Calculated properties

With DFT (PBEsol), we obtain for a (1 1 0) slab of Ti3NbN4 in P4/mmm, no. 123 (8.6 Å thick film) a density of electronic states g(E) within roughly 0.2 eV on either side of the Fermi level of 0.448 states/eV per atom.
With DFT (PBEsol), we obtain for bismuth at the antimony position in SrAg4Sb2 in R-3m, no. 166 (on 1 of 8 sublattice sites) an energy of substitution of 0.39 eV.
Calculations on a (001)-oriented film of Al (about 10 Å thick, with nickel in place of the outermost aluminum) with PBEsol+SOC (remark: doubtful) yield a density of electronic states g(E) within roughly 0.2 eV on either side of the Fermi level of 0.496 states/eV per atom.
With r2SCAN meta-GGA, we obtain for HfWO4 in Pc (remark: doubtful: it includes the strain energy of another functional's geometry) a mixing energy relative to HfO2 and WO2 in the P21/c structure of 77.25 meV per atom.
With DFT (PBEsol), we obtain for TiSi in Cmmm, no. 65 an atomic volume of 14.1 Å3/atom.
With rev-vdW-DF2, we obtain for a free-standing 2D crystal of Fe2AsCl in P4mm, no. 99 (1-layer-thick film) a magnetic moment per atom of 1.18 μ_B/atom.
With DFT (PBEsol), we obtain for SiGeN2O in P21 an incompressibility of 95 GPa.
With PBEsol0, we obtain for HfTiO4 in I41md, no. 109 (remark: doubtful: it includes the strain energy of another functional's geometry) a mixing energy relative to TiO2 and HfO2 in the P42/mnm structure of 24.87 meV per atom.
With DFT (PBE), we obtain for a (11-20) slab of CdPbSeTe in P3m1, no. 156 (6.9 Å thick film) an E_vac − E_CBM of 3.32 eV.
Calculations on HfSiO4 in Pmmm with DFT (PBE) yield an E_f of -2.81 eV/atom. In experiments on HfSiO4 (I41/amd), the formation enthalpy is -2050 kJ/mol (powder, 298 K, drop solution calorimetry).
With HSE06+D3(BJ), we obtain for Sn substituting for Ga (site 2 of 4) in GaAlN2 in R3m (8.33% Sn) (remark: doubtful: the moment doesn't fit the electron count, so bands are partly filled on this k-mesh) a calculated maximum bandgap in the neighbourhood of the Fermi energy of 2.916 eV, a calculated energy separation between the highest filled and lowest empty states of 0.000 eV, a total magnetic moment per cell of 0.778 μB and a maximum local spin moment of 0.126 μB.
With PET-MAD-S 1.6 (machine-learned potential), we obtain for fcc In an atomic volume of 26.0 Å3/atom. When In (I4/mmm) is measured, the volume is 26.14 Å³/atom (diffraction).
With DFT (PBEsol), we obtain for the (001) surface of InSe in Pnnm (12.4 Å film) a calculated band gap Eg of 1.04 eV. In the lab, bulk InSe (phase not stated) shows a band gap of 1.3 eV (298 K, direct, bulk).
Calculations on a (1 0 0) slab of Hf4AgIn in C2/m, no. 12 (11.6 Å thick film) with DFT (PBE) yield a surface energy per unit area of 2.62 J m⁻².
With DFT (PBE), we obtain for a (11-20) slab of hexagonal La2O3 in P-3m1, no. 164 (5.9 Å thick film) (remark: doubtful: it includes the strain energy of another functional's geometry) a surface energy per unit area of 1.01 J m⁻².
With DFT (PBE), we obtain for Ni2Zn3Si in Fd-3m, no. 227 a lattice parameter a of 10.74 Å. Measurements on Ni2Zn3Si (Fd-3m) find a = 10.718 Å (eta (unfilled Ti2Ni type)).